First-principles data

According to r2SCAN, Zr2Co2Cu (space group Immm) has an atomic volume of 15.2 Å³/atom.
At the PBEsol level, perovskite ZnKF3 (space group No. 221) shows an atomic volume of 13.3 Å³/atom. Measurements on it find a volume of 13.29 Å³/atom (diffraction).
According to PBEsol, Ga2NaRbSi2 (space group No. 99) has an atomic volume of 24.6 Å³/atom.
At the HSE06 level, AlMg2AgS4 (space group No. 121) shows an atomic volume of 22.0 Å³/atom.
According to vdW-DF-cx, In2RuMg6 (space group No. 189) has an atomic volume of 21.1 Å³/atom.
According to PET-OMAD-S (machine-learned potential), CuAu-ordered InCuSe2 has an atomic volume of 24.1 Å³/atom. Measurements on InCuSe2 (I-42d) find a volume of 24.30 Å³/atom (293 K, diffraction).
At the SevenNet-0 (machine-learned potential) level, PbFeCo2 (space group No. 225) shows an atomic volume of 14.0 Å³/atom.
At the PBEsol level, Sr4OSe3 (space group R-3m) shows an atomic volume of 26.1 Å³/atom.
At the revTPSS level, HfSiO4 (space group P-421m) shows an atomic volume of 10.1 Å³/atom. When HfSiO4 (I41/amd) is measured, the volume is 10.73 Å³/atom (diffraction).
According to r2SCAN, Ca4Cu3AuGa2 (space group Cm) (-1% biaxial strain in the (001) plane) has an atomic volume of 20.8 Å³/atom.
At the HSEsol level, NaGaSe2S (space group Cm) shows an atomic volume of 23.2 Å³/atom.
According to MACE-MPA-0+D3(BJ) (machine-learned potential), Sb3AsS2Se4 (space group No. 8) has an atomic volume of 24.5 Å³/atom.
At the PBEsol level, Cd2BeO3 (space group No. 44) shows an atomic volume of 12.3 Å³/atom.
According to r2SCAN, PtCa2Se (space group No. 123) has an atomic volume of 25.5 Å³/atom.
At the HSE06 level, ZnAg2Au (space group No. 123) shows an atomic volume of 16.8 Å³/atom.
At the PBEsol level, PtSe (space group No. 131) shows an atomic volume of 21.3 Å³/atom.
At the PBEsol level, Hg2Zn3S5 (space group R3m) (+2% uniaxial strain along [11-20]) shows an atomic volume of 21.7 Å³/atom.
According to LDA, HgCdMgTe3 (space group No. 8) has an atomic volume of 33.5 Å³/atom.
According to PBEsol, Cu2CdSiS2Te2 (space group C2) has an atomic volume of 22.6 Å³/atom.
According to vdW-DF3-opt2, NaCs2P (space group No. 194) has an atomic volume of 37.3 Å³/atom.
At the LDA level, CsLiWO4 (space group I-4) shows an atomic volume of 18.3 Å³/atom.
At the r2SCAN level, AuNiIrBa (space group No. 160) shows an atomic volume of 23.0 Å³/atom.
According to PBEsol, ZnNaP (space group No. 194) has an atomic volume of 19.7 Å³/atom.
According to SCAN, Zn2AgMg (space group No. 139) has an atomic volume of 15.6 Å³/atom.